First-principles data

Task: estimate the Boltzmann equation in the hybrid HSE06 result for chalcopyrite ZnGeP2 (temperature: 300).
Answer: HSE06-BTE ⟨κl⟩ at 300 K 40.76 W m-1 K-1, phonon thermal conductivity κph in the direction where it is lowest, from the Boltzmann equation with HSE06 at 300 K 40.20 W m-1 K-1, max-to-min anisotropy ratio of the phonon thermal conductivity at 300 K from HSE06 BTE calculations 1.04, average phonon linewidth as a percentage of frequency at 300 K from a BTE calculation at the HSE06 level 0.70 % and relative coherence contribution to the lattice thermal conductivity at 300 K (BTE, HSE06) 0.00 %
Experimentally, it has a thermal conductivity of 36 W/(m K) (chalcopyrite, single crystal).

Q: What does derived from AMSET without the carriers' screening of phonons (r2SCAN's bands fitted to HSE06's, with spin-orbit coupling), and from the phonons' Boltzmann equation (r2SCAN) give for Zn2Si2SbAs3 (C2, no. 5)?
A: The peak n-type ZT at 300 K with the calculated lattice thermal conductivity is 0.0198.

Q: What does TASK give for MgZnS2 (Pna21)?
A: The calculated TASK lowest direct band gap minus fundamental band gap is 0.00 eV.

Q: What does r2SCAN's bands fitted to HSE06's (with spin-orbit coupling) give for Zn3BeS4 (I-42m) (temperature: 600, bands: hse06, carriers: electrons, doping: 19)?
A: The energy gap Eg of the band structure used, at the HSE06+SOC level is 4.03 eV.

Q: What does r2SCAN+rVV10 give for CuBS2 (I-42d, no. 122)?
A: The formation energy from the elements is -0.47 eV/atom.

Task: estimate the anisotropic Eliashberg theory in r2SCAN result for BaCa6Mg6 (Immm).
Answer: Tc (anisotropic Eliashberg, r2SCAN, any SOC correction included) 0.0 K

Q: What does r2SCAN give for ZnGeO3 (Pnma)?
A: The calculated EP at the smallest direct gap is 0.00 eV.

Task: estimate the r2SCAN, over all directions result for ScAl3N4 (Cm, no. 8).
Answer: average electron effective mass 0.35 m₀

Q: What does r2SCAN give for orthorhombic SrSnO3 (Pnma)?
A: The aa component of the lattice thermal conductivity tensor at 300 K (BTE with r2SCAN force constants) is 4.95 W m-1 K-1, the BTE-calculated b-direction phonon thermal conductivity κph at 300 K in r2SCAN is 4.97 W m-1 K-1, the κL,c(300 K) from DFT (r2SCAN) + phonon BTE is 4.71 W m-1 K-1, the phonon mean free path at 50% cumulative lattice thermal conductivity at 300 K (BTE, r2SCAN) is 25.8 nm, the average lattice thermal conductivity κL at 300 K without isotope scattering (Boltzmann transport equation, r2SCAN) is 4.91 W m-1 K-1 and the four-phonon contribution to the total scattering rate of heat-carrying phonons at 300 K (BTE, r2SCAN) is 11.4 %.
When it is measured, the thermal conductivity is 4.5 W/(m K) (polycrystal, 295 K).

Q: What does Boltzmann equation in PBEsol give for MgHgS2 (P-4m2, no. 115) (temperature: 300)?
A: The directionally averaged lattice thermal conductivity κl at 300 K from the phonon BTE with PBEsol force constants is 2.61 W m-1 K-1, the smallest eigenvalue of κ_lat (PBEsol, phonon BTE, T = 300 K) is 1.60 W m-1 K-1, the κL,max/κL,min at 300 K from the PBEsol phonon BTE is 1.94, the phonon ⟨Γ/ω⟩ at 300 K (PBEsol, BTE) is 3.41 % and the relative contribution of phonon coherences to the lattice thermal conductivity at 300 K (BTE, PBEsol) is 3.63 %.

Q: What does Boltzmann equation in r2SCAN+rVV10 give for forsterite (Mg2SiO4) (Pnma)?
A: The proportion of κL due to wave-like phonon tunnelling at 300 K (Boltzmann equation, r2SCAN) is 4.40 %, the ratio of maximum to minimum directional lattice thermal conductivity at 300 K from the Boltzmann transport equation with the r2SCAN functional is 2.08, the worst-direction phonon thermal conductivity kph at 300 K (Boltzmann transport, r2SCAN) is 7.31 W m-1 K-1, the average frequency-normalised phonon linewidth at 300 K (Boltzmann transport, r2SCAN) is 1.10 % and the average κ_lat (r2SCAN+vdW, 300 K) is 11.9 W m-1 K-1.
Experimentally, it has a thermal conductivity of 3 W/(m K) (forsterite, ceramic, 298 K).

Q: What does r2SCAN+rVV10 give for the LiPbP3O9(01-1) surface (P-1, no. 2)?
A: The valence band maximum below the vacuum level is 6.72 eV.

Q: What does r2SCAN+rVV10 give for InAsO3 (R3m)?
A: The formation energy from the elements is -1.55 eV/atom.

Q: What does r2SCAN give for ScCoRu (Imma, no. 74)?
A: The RMS Fermi velocity vF,rms is 4.16 10⁵ m/s, the ωp (E ∥ a) is 2.98 eV, the plasma frequency along the b axis is 4.28 eV and the ωp (E ∥ c) is 3.94 eV.

Q: What does r2SCAN+U give for Ni2TiO4 (Fd-3m)?
A: The formation energy from the elements is -2.12 eV/atom.

Task: estimate the r2SCAN+rVV10 result for CsAs2Te4 (P-1, no. 2).
Answer: density ρ 5.12 g/cm^3, energy relative to competing phases 77 meV per atom and cohesive energy of the solid 2.69 eV/atom